{"compound": "PtCu₂Al", "space_group": "Pmm2", "method": "r²SCAN", "λ_ep": 0.260, "electronic mean free path at T = 300 K [nm]": 16.03}
{"compound": "Zr6AgIn", "space_group": "Pm-3", "method": "r²SCAN", "λ_ep": 0.510, "electronic mean free path at T = 300 K [nm]": 3.983}
{"compound": "W₂IrRu", "space_group": "Cmmm", "method": "r²SCAN", "λ_ep": 0.616, "electronic mean free path at T = 300 K [nm]": 5.946}
{"compound": "pyrite-type silicon diphosphide", "method": "PBEsol", "λ_ep": 0.176, "electronic mean free path at T = 300 K [nm]": 20.86}
{"compound": "Ta₃Ru", "space_group": "Pm-3n", "system": "on the lattice of Mo3Ru", "method": "PBEsol", "λ_ep": 0.387, "electronic mean free path at T = 300 K [nm]": 6.008}
{"compound": "TaRuCoMg", "space_group": "F-43m", "method": "r²SCAN", "remark": "doubtful", "λ_ep": 0.038, "electronic mean free path at T = 300 K [nm]": 53.94}
{"compound": "CaPdAg", "space_group": "Imma", "system": "on the lattice of CaPdCu", "method": "r²SCAN", "λ_ep": 0.120, "electronic mean free path at T = 300 K [nm]": 28.12}
{"compound": "CrB-type vanadium monoboride", "method": "r²SCAN", "λ_ep": 0.200, "electronic mean free path at T = 300 K [nm]": 14.55}
{"compound": "TiW", "space_group": "Imma", "system": "on the lattice of TiV", "method": "PBEsol", "λ_ep": 0.619, "electronic mean free path at T = 300 K [nm]": 4.164}
{"compound": "LaZn3", "space_group": "Pmmn", "method": "r²SCAN", "λ_ep": 0.664, "electronic mean free path at T = 300 K [nm]": 3.527}
{"compound": "cobalt monoboride", "space_group": "Cmcm", "method": "r²SCAN", "λ_ep": 0.183, "electronic mean free path at T = 300 K [nm]": 10.88}
{"compound": "ordered Ta₀.₅Nb₀.₅Mo", "space_group": "F-43m", "method": "r²SCAN", "λ_ep": 0.329, "electronic mean free path at T = 300 K [nm]": 11.89}
{"compound": "TiMo2Pt", "space_group": "Ama2", "method": "PBEsol", "remark": "doubtful", "λ_ep": 1.107, "electronic mean free path at T = 300 K [nm]": 1.200}
{"compound": "Ti₃P", "space_group": "Pm-3n", "method": "PBEsol", "remark": "doubtful", "λ_ep": 1.568, "electronic mean free path at T = 300 K [nm]": 0.808}
{"compound": "BaSrTa2O6", "space_group": "P4/mmm", "system": "+2.4% shear strain between [001] and [110]", "method": "r²SCAN", "λ_ep": 0.237, "electronic mean free path at T = 300 K [nm]": 15.41}
{"compound": "PtNiAl₂", "space_group": "Fm-3m", "method": "r²SCAN", "λ_ep": 0.558, "electronic mean free path at T = 300 K [nm]": 13.46}
{"compound": "Sr₂Al₃", "space_group": "Fdd2", "method": "r²SCAN", "λ_ep": 0.779, "electronic mean free path at T = 300 K [nm]": 2.154}
{"compound": "CaAgZn₂Al", "space_group": "Imm2", "system": "on the lattice of SrAgZn2Al", "method": "PBEsol", "λ_ep": 0.619, "electronic mean free path at T = 300 K [nm]": 6.124}
{"compound": "Pt₅RuGe₂Si", "space_group": "Amm2", "method": "r²SCAN", "λ_ep": 0.444, "electronic mean free path at T = 300 K [nm]": 4.436}
{"compound": "Ir2ZnGa", "space_group": "Fm-3m", "method": "r²SCAN", "λ_ep": 0.122, "electronic mean free path at T = 300 K [nm]": 38.67}
{"compound": "ordered Ta₀.₅Nb₀.₅", "space_group": "Fd-3m", "method": "r²SCAN", "λ_ep": 1.202, "electronic mean free path at T = 300 K [nm]": 2.817, "lab value": "TaNb (alloy, Im-3m): electron–phonon coupling constant 0.708 (by McMillan's formula)"}
{"compound": "Ti₃Ge", "space_group": "Cmcm", "method": "r²SCAN", "λ_ep": 0.406, "electronic mean free path at T = 300 K [nm]": 3.792}
{"compound": "ordered Hf₀.₅Ti₀.₅B₂", "space_group": "Immm", "method": "r²SCAN", "λ_ep": 0.120, "electronic mean free path at T = 300 K [nm]": 39.26}
{"compound": "lanthanum trialuminide", "space_group": "Pm-3m", "method": "PBEsol", "λ_ep": 0.430, "electronic mean free path at T = 300 K [nm]": 9.158}
{"compound": "hafnium monoboride", "space_group": "Cmcm", "system": "on the lattice of NbB", "method": "PBEsol", "λ_ep": 0.402, "electronic mean free path at T = 300 K [nm]": 5.589}
{"compound": "rock-salt zirconium(III) nitride", "system": "+1.6% biaxial strain in the (110) plane", "method": "PBEsol", "λ_ep": 0.721, "electronic mean free path at T = 300 K [nm]": 5.630, "lab value": "unstrained ZrN (Fm-3m): electron–phonon coupling constant 0.6266 (by McMillan's formula)"}
{"compound": "ordered W₀.₅Mo₀.₅Pt", "space_group": "Pmm2", "method": "r²SCAN", "λ_ep": 0.372, "electronic mean free path at T = 300 K [nm]": 6.769}
{"compound": "La₃YS₄", "space_group": "Cmmm", "method": "r²SCAN", "λ_ep": 0.493, "electronic mean free path at T = 300 K [nm]": 5.644}
{"compound": "ordered W₁.₅Mo₁.₅Al", "space_group": "Pmm2", "method": "r²SCAN", "λ_ep": 0.380, "electronic mean free path at T = 300 K [nm]": 6.400}
{"compound": "Zr₄N₃", "space_group": "Cmmm", "system": "on the lattice of Ti4N3", "method": "r²SCAN", "λ_ep": 0.540, "electronic mean free path at T = 300 K [nm]": 6.767}
{"compound": "orthorhombic Ti₃Sn", "method": "PBEsol", "λ_ep": 0.442, "electronic mean free path at T = 300 K [nm]": 2.415}
{"compound": "MgYScIn", "space_group": "F-43m", "method": "r²SCAN", "λ_ep": 0.191, "electronic mean free path at T = 300 K [nm]": 6.987}